Calculated properties

Bi4Si9O24 in P-6 by DFT (r2SCAN) -> static dielectric constant 8
Tc4CoGe3 in P4/mmm by DFT (r2SCAN) -> volume 14 Å³/atom
Al2YAsSe6 in Pc by r2SCAN+rVV10 -> calculated band gap 1.7 eV
SnNa4S4 in P-421c by hybrid DFT (HSE06) -> calculated band gap 3.2 eV [expt.: SnNa4S4 (tetragonal, second modification): band gap = 3.25 eV]
Al2Ga3SiSb4 in C2 by DFT (r2SCAN) -> magnetic moment 0.0 μB/atom
SrTeO3 in Ama2 by BEEF-vdW -> volume 18 Å³/atom [expt.: SrTeO3 (C2): volume = 17.89 Å³/atom (295 K, diffraction)]
IrRu in P-6m2 by DFT (r2SCAN) -> magnetic moment 0.0 μB/atom
ThPtSe in P4/nmm by DFT (r2SCAN) -> density 11.94 g/cm³, energy above competing phases 33 meV/atom, cohesive energy 6.36 eV/atom, states at Fermi level 0.35 per eV per atom
Li2IrF in R-3m by DFT (r2SCAN) (remark: the magnetic order is undecided) -> largest atomic moment 0.15 μB, size of the spin polarisation at Fermi level 13 %
AgHgSI in Pmma by r2SCAN+D4 -> density-of-states mass of the electrons 0.28 mₑ, electrons' least distance to the next band, among the states near their edge 0.70 eV, electron mass in the lightest direction 0.25 mₑ, electron mass in the heaviest direction 0.37 mₑ, electrons' distance to the next band at their edge 0.80 eV, density-of-states mass of the holes 3.72 mₑ
MgYCBr in P-3m1, temperature: 300, bands: hse06, carriers: electrons, doping: 19 by strained cells' stresses (r2SCAN+rVV10) -> longitudinal modulus, as AMSET was given it 85 GPa
InAlS2 in I4/mcm by rev-vdW-DF2 -> volume 23 Å³/atom